Within r²SCAN, Mg₃GaN (space group Pm3̄m) is found to have a lattice parameter a of 4.260 Å, a ρ of 3.364 g/cm^3 and an average nearest-neighbor distance ⟨d_NN⟩ of 2.307 Å.

Within r²SCAN, MgAl₂O₄ spinel (-2.4% biaxial strain in the (111) plane) is found to have a lattice parameter a of 7.983 Å, a ρ of 3.719 g/cm^3, an average nearest-neighbor distance ⟨d_NN⟩ of 1.894 Å, a shortest Mg–neighbor distance in the first coordination shell of 1.904 Å, a longest Mg–X distance (X = first-shell neighbor) of 1.929 Å and an ε_⊥ (normal to the (111) plane) of 1.212 %. Measurements on unstrained MgAl2O4 (Fd-3m) find a density of 3.6 g/cm³. Measurements on unstrained MgAl2O4 (spinel, Fd-3m) find a = 8.084 Å.

LaTaO4 (space group Cmc21) was studied in r²SCAN, where its lattice parameter a equals 3.952 Å, its unit-cell parameter b equals 14.71 Å, its c equals 5.649 Å, its ρ equals 7.763 g/cm^3, its average nearest-neighbor distance ⟨d_NN⟩ equals 2.021 Å and its shortest O–neighbor distance in the first coordination shell equals 1.896 Å. Experiment gives it a = 3.935, b = 14.757, c = 5.633 Å (diffraction, on the paper's own axes).

VAu (space group P4/mmm) was studied in r²SCAN, where its lattice parameter a equals 2.715 Å, its c equals 4.117 Å, its ρ equals 13.57 g/cm^3, its average nearest-neighbor distance ⟨d_NN⟩ equals 2.715 Å and its average distance from V to its 12 nearest neighbors equals 2.781 Å.

CdZn₃O₄ (space group R3m) (at 3 GPa) was studied in HSE06, where its lattice parameter a equals 3.285 Å, its c equals 32.51 Å, its ρ equals 6.108 g/cm^3, its average nearest-neighbor distance ⟨d_NN⟩ equals 1.979 Å and its mean bond length between the O site and its 4 nearest neighbours equals 2.022 Å.

Within r²SCAN+D3(BJ), CdI2-type ZrTe₂ (+1.5% uniaxial strain along [1-100]) is found to have a lattice parameter a of 4.027 Å, a c of 6.684 Å, a ρ of 6.182 g/cm^3, an average nearest-neighbor distance ⟨d_NN⟩ of 2.903 Å, a shortest Zr–neighbor distance in the first coordination shell of 2.903 Å and a longest Zr–X distance (X = first-shell neighbor) of 2.914 Å. Experimentally, unstrained ZrTe2 (CdI2 type, P-3m1) has a = 3.95 Å. Experimentally, unstrained ZrTe2 (P-3m1) has a density of 6.38 g/cm³.

Within r²SCAN, In2Sb (space group P63/mmc) is found to have a lattice parameter a of 5.375 Å, a c of 6.530 Å, a ρ of 7.143 g/cm^3, an average nearest-neighbor distance ⟨d_NN⟩ of 3.157 Å and an average distance from In to its 11 nearest neighbors of 3.408 Å.

SnSi₂ (space group I4₁/amd) was studied in r²SCAN, where its lattice parameter a equals 4.100 Å, its c equals 17.55 Å, its ρ equals 3.937 g/cm^3, its average nearest-neighbor distance ⟨d_NN⟩ equals 2.466 Å, its shortest Si–neighbor distance in the first coordination shell equals 2.410 Å and its longest Si–X distance (X = first-shell neighbor) equals 2.576 Å.

CuAuAg₄ (space group C2/m) was studied in r²SCAN, where its lattice parameter a equals 4.956 Å, its unit-cell parameter b equals 8.526 Å, its c equals 2.830 Å, its ρ equals 11.66 g/cm^3, its average nearest-neighbor distance ⟨d_NN⟩ equals 2.813 Å and its average distance from Au to its 12 nearest neighbors equals 2.855 Å.

Within r²SCAN, Cd₅ZnSe₄Te₂ (space group P3m1) is found to have a lattice parameter a of 4.377 Å, a c of 21.60 Å, a ρ of 5.554 g/cm^3 and an average nearest-neighbor distance ⟨d_NN⟩ of 2.649 Å.

chalcopyrite CdSnP₂ was studied in HSE06, where its lattice parameter a equals 5.933 Å, its c equals 11.59 Å, its ρ equals 4.772 g/cm^3, its average nearest-neighbor distance ⟨d_NN⟩ equals 2.534 Å, its shortest Sn–neighbor distance in the first coordination shell equals 2.518 Å and its longest Sn–X distance (X = first-shell neighbor) equals 2.518 Å. In experiments on it, a = 5.901, c = 11.514 Å (chalcopyrite, 298 K) and the density is 4.853 g/cm³ (chalcopyrite, X-ray).

Nb₂O₅ (space group C2/m) was studied in r²SCAN, where its lattice parameter a equals 8.340 Å, its unit-cell parameter b equals 6.783 Å, its ρ equals 3.631 g/cm^3, its average nearest-neighbor distance ⟨d_NN⟩ equals 1.852 Å, its interaxial angle β in the conventional cell equals 128.4 deg and its shortest Nb–neighbor distance in the first coordination shell equals 1.814 Å. In the lab, Nb2O5 (phase not stated) shows a density of 4.6 g/cm³ (given as specific gravity).

Within PBEsol, LaNiO4 (space group P-1) (+2% uniaxial strain along [001]) is found to have a lattice parameter a of 3.875 Å, a unit-cell parameter b of 3.936 Å, a c of 5.941 Å, a ρ of 5.644 g/cm^3, an average nearest-neighbor distance ⟨d_NN⟩ of 1.779 Å and a shortest La–neighbor distance in the first coordination shell of 2.416 Å.

Within r²SCAN+D3(BJ), CdPbSeTe (space group P3m1) (at 3 GPa) is found to have a lattice parameter a of 4.234 Å, a c of 15.84 Å, a ρ of 7.108 g/cm^3, an average nearest-neighbor distance ⟨d_NN⟩ of 2.771 Å, a shortest Pb–neighbor distance in the first coordination shell of 2.794 Å and a longest Pb–X distance (X = first-shell neighbor) of 2.991 Å.

Within PBEsol, ReAlSi (space group I4mm) is found to have a lattice parameter a of 3.167 Å, a c of 8.022 Å, a ρ of 9.959 g/cm^3 and an average nearest-neighbor distance ⟨d_NN⟩ of 2.571 Å.

Within r²SCAN+D3(BJ), Sn₂O₃ (space group C2/m) (-1% biaxial strain in the (001) plane) is found to have a lattice parameter a of 14.43 Å, a unit-cell parameter b of 3.182 Å, a c of 7.877 Å, a ρ of 6.115 g/cm^3, an average nearest-neighbor distance ⟨d_NN⟩ of 2.068 Å and a shortest O–neighbor distance in the first coordination shell of 2.038 Å.

Pb₄S₂SeTe (space group P4mm) was studied in r²SCAN, where its lattice parameter a equals 4.365 Å, its c equals 12.58 Å, its ρ equals 7.617 g/cm^3 and its average nearest-neighbor distance ⟨d_NN⟩ equals 2.905 Å.

RbIF (space group I4/mmm) was studied in HSE06, where its lattice parameter a equals 4.228 Å, its c equals 21.00 Å, its ρ equals 4.094 g/cm^3, its average nearest-neighbor distance ⟨d_NN⟩ equals 2.667 Å and its average distance from I to its 2 nearest neighbors equals 2.673 Å.

Ge₅Si₃ (space group Cm) was studied in r²SCAN, where its lattice parameter a equals 13.07 Å, its unit-cell parameter b equals 3.947 Å, its c equals 6.825 Å, its ρ equals 4.285 g/cm^3, its average nearest-neighbor distance ⟨d_NN⟩ equals 2.404 Å and its interaxial angle β in the conventional cell equals 100.1 deg.

Y2CoPtB (space group P4/mmm) was studied in r²SCAN, where its lattice parameter a equals 5.019 Å, its c equals 3.654 Å, its ρ equals 7.984 g/cm^3, its average nearest-neighbor distance ⟨d_NN⟩ equals 2.356 Å and its average distance from B to its 2 nearest neighbors equals 1.827 Å.

FrCsAt₂ (space group P4/mmm) (-0.8% biaxial strain in the (001) plane) was studied in r²SCAN, where its lattice parameter a equals 6.677 Å, its c equals 4.782 Å, its ρ equals 6.043 g/cm^3, its average nearest-neighbor distance ⟨d_NN⟩ equals 4.107 Å, its shortest At–neighbor distance in the first coordination shell equals 4.107 Å and its longest At–X distance (X = first-shell neighbor) equals 4.107 Å.

Within r²SCAN, CaMgSe₂ (space group P4/mmm) is found to have a lattice parameter a of 4.053 Å, a c of 5.736 Å, a ρ of 3.917 g/cm^3, an average nearest-neighbor distance ⟨d_NN⟩ of 2.866 Å, a shortest Ca–neighbor distance in the first coordination shell of 2.866 Å and a longest Ca–X distance (X = first-shell neighbor) of 2.868 Å.

Ir₃S₈ (space group R3̄) was studied in r²SCAN, where its lattice parameter a equals 7.993 Å, its c equals 9.979 Å, its ρ equals 7.516 g/cm^3 and its average nearest-neighbor distance ⟨d_NN⟩ equals 2.222 Å.

Within r²SCAN, Zr₄PtCu (space group I422) is found to have a lattice parameter a of 6.686 Å, a c of 5.271 Å, a ρ of 8.788 g/cm^3 and an average nearest-neighbor distance ⟨d_NN⟩ of 2.772 Å.

Within r²SCAN, LaLuCo₂Si₂ (space group Imma) (+2.4% uniaxial strain along [100]) is found to have a lattice parameter a of 5.567 Å, a unit-cell parameter b of 5.470 Å, a ρ of 7.239 g/cm^3, an average nearest-neighbor distance ⟨d_NN⟩ of 2.508 Å, a shortest La–neighbor distance in the first coordination shell of 2.992 Å and a longest La–X distance (X = first-shell neighbor) of 3.970 Å.

Within r²SCAN, MgGaAlSeS₂Te (space group P1) is found to have a lattice parameter a of 5.674 Å, a unit-cell parameter b of 5.930 Å, a c of 6.580 Å, a ρ of 3.633 g/cm^3, an average nearest-neighbor distance ⟨d_NN⟩ of 2.369 Å and a shortest S–neighbor distance in the first coordination shell of 2.268 Å.

Within r²SCAN, GaAlN2 (space group R3m) (-0.5% uniaxial strain along [11-20]) is found to have a lattice parameter a of 3.138 Å, a c of 15.38 Å, a ρ of 4.754 g/cm^3, an average nearest-neighbor distance ⟨d_NN⟩ of 1.900 Å, a shortest N–neighbor distance in the first coordination shell of 1.882 Å and a longest N–X distance (X = first-shell neighbor) of 1.961 Å.

rock-salt CaTe (space group Fm-3m) was studied in r²SCAN, where its lattice parameter a equals 6.389 Å, its ρ equals 4.271 g/cm^3, its average nearest-neighbor distance ⟨d_NN⟩ equals 3.194 Å and its average distance from Te to its 6 nearest neighbors equals 3.194 Å. In experiments on CaTe (Fm-3m), a = 6.35 Å (NaCl type, 298 K) and the density is 4.33 g/cm³ (B1).

Within HSE06, MgCd₃Te₄ (space group P3m1) is found to have a lattice parameter a of 4.623 Å, a c of 15.12 Å, a ρ of 5.176 g/cm^3, an average nearest-neighbor distance ⟨d_NN⟩ of 2.827 Å, a shortest Cd–neighbor distance in the first coordination shell of 2.836 Å and a longest Cd–X distance (X = first-shell neighbor) of 2.847 Å.

HfSSe (space group P3m1) was studied in r²SCAN+D3(BJ), where its lattice parameter a equals 3.690 Å, its c equals 24.18 Å, its ρ equals 6.742 g/cm^3, its average nearest-neighbor distance ⟨d_NN⟩ equals 2.593 Å, its shortest S–neighbor distance in the first coordination shell equals 2.541 Å and its longest S–X distance (X = first-shell neighbor) equals 2.554 Å.

KMnSe₂ (space group I4̄m2) was studied in r²SCAN, where its lattice parameter a equals 3.915 Å, its c equals 13.95 Å, its ρ equals 3.913 g/cm^3 and its average nearest-neighbor distance ⟨d_NN⟩ equals 2.694 Å.

Within r²SCAN, CaSn₂Sb (space group P4/mmm) (-4.5% biaxial strain in the (001) plane) is found to have a lattice parameter a of 4.432 Å, a c of 5.410 Å, a ρ of 6.240 g/cm^3, an average nearest-neighbor distance ⟨d_NN⟩ of 3.134 Å, a shortest Ca–neighbor distance in the first coordination shell of 3.134 Å and a longest Ca–X distance (X = first-shell neighbor) of 3.497 Å.